First-principles data

When F20O5Te4W (space group P-1) is calculated with r2SCAN+rVV10, the formation energy is -2.11 eV per atom.
When the (100) surface of TlO(OH) (space group Pnma) is calculated with r²SCAN, the ionization energy is 7.11 eV.
We ran r2SCAN+rVV10 on GaInSe3 (space group P6_1) and found that its density-of-states mass of the electrons is 0.17 mₑ, its density-of-states mass of the holes is 4.56 mₑ, its electrons' least distance to the next band, among the states near their edge is 0.32 eV, its electron mass in the lightest direction is 0.17 mₑ, its electron mass in the heaviest direction is 0.19 mₑ and its distance from the electrons' edge to the other spin's is 0.00 eV.
When CTaV2 (space group P6_3/mmc) is calculated with r²SCAN, the computed band gap is 0.00 eV.
When GeSSe (space group I2_12_12_1) is calculated with HSE, the computed least direct gap is 2.91 eV and the computed band gap with spin-orbit coupling is 2.67 eV.
We ran r²SCAN on MoTa3 (space group Immm) and found that its shear modulus is 73 GPa and its Young's modulus is 197 GPa.
When KPd5Sb3 (space group Cmcm) is calculated with r²SCAN, the magnetic moment is 0.00 μB per atom.
When Sc3Sb2Se (space group Immm) is calculated with r²SCAN, the elongation of the equilibrium shape is 1.02, the flatness of the equilibrium shape is 1, the mean surface energy of the equilibrium shape is 0.528 J/m², the formation energy of a 5 nm particle is -1.233 eV per atom and the sphericity of the equilibrium shape is 0.81.
When HfIn16O40Pb7 (space group Fmm2) is calculated with HSE, the computed band gap with spin-orbit coupling is 1.82 eV.
We ran r²SCAN on CaIn6Pt4 (space group P-6m2) and found that its density is 10.95 g/cm³, its energy above competing phases is 41 meV/atom, its cohesive energy is 4.23 eV/atom and its states at Fermi level is 0.41 per eV per atom.
When AsMnZn (space group P2_1/m) is calculated with r²SCAN, the flatness of the equilibrium shape is 1.15, the share of the equilibrium shape on its main form of face is 57 % and the sphericity of the equilibrium shape is 0.87.
When the (10-10) surface plane of AsHf2P (space group P6_3/mmc) is calculated with r²SCAN (remark: on (10−10), next to Hf), the energy of NH3's fragments side by side in r2SCAN is -2.14 eV.
We ran HSE on Zn2TeS (space group Cm) and found that its computed band gap is 2.10 eV. In the lab, ZnS0.5Te0.5 (alloy) shows a band gap of 2.36 eV.
When ZrTiAg (space group P4/nmm) is calculated with r²SCAN, the computed band gap is 0.00 eV.
We ran r²SCAN on Ca4N4Si (space group P2_1/c) and found that its volume is 14.8 Å³ per atom. As measured, Ca4N4Si (P21/c) has a volume of 15.05 Å³/atom (293 K, diffraction).
We ran r²SCAN on Pu2B3C2 (space group Cmmm) and found that its formation energy is -0.45 eV per atom.
When the (10-11) surface plane of BLuPt2 (space group P6_222) is calculated with r²SCAN, the work function is 3.38 eV.
We ran r²SCAN on AuSc6Zn5 (space group Cmmm) and found that its magnetic moment is 0.00 μB per atom.
When γ-GeSe4Sr2 is calculated with r2SCAN+rVV10, with faces that a learned potential relaxed and DFT didn't, the formation energy of a 5 nm particle, from slabs that a learned potential relaxed and DFT didn't is -1.389 eV per atom.
When Mg25S32Zn7 (space group P-43m) (no spin) is calculated with r2SCANh, the density is 2.47 g/cm³.
When titanium orthosilicate (space group F-43m) is calculated with G0W0 from r2SCAN, the computed band gap by G0W0 is 7.49 eV.
When the (101) surface plane of Al2CuTi (space group P4/mmm) is calculated with r²SCAN, the work function is 4.23 eV.
When Co5Si (space group Pmmn) is calculated with r²SCAN, the volume is 10.8 Å³ per atom.
We ran r2SCAN+U on Bi7CrCu16O32 (space group C2) and found that its shear modulus is 49 GPa and its Young's modulus is 133 GPa.